Compound, Space group, Case, Functional, Result, lab value
Zr4TaC5 (zirconium tantalum carbide), I4/m, -, HSEsol+SOC, electronic DOS in a window of about ±0.2 eV centered on the Fermi energy 0.149 states/eV per atom, -
NbI5 (niobium pentaiodide), P-1, pressure: 8 GPa, rev-vdW-DF2, cell volume per atom 29.6 Å³/atom, NbI5 (P-1) at ambient pressure: volume = 37.95 Å³/atom (diffraction)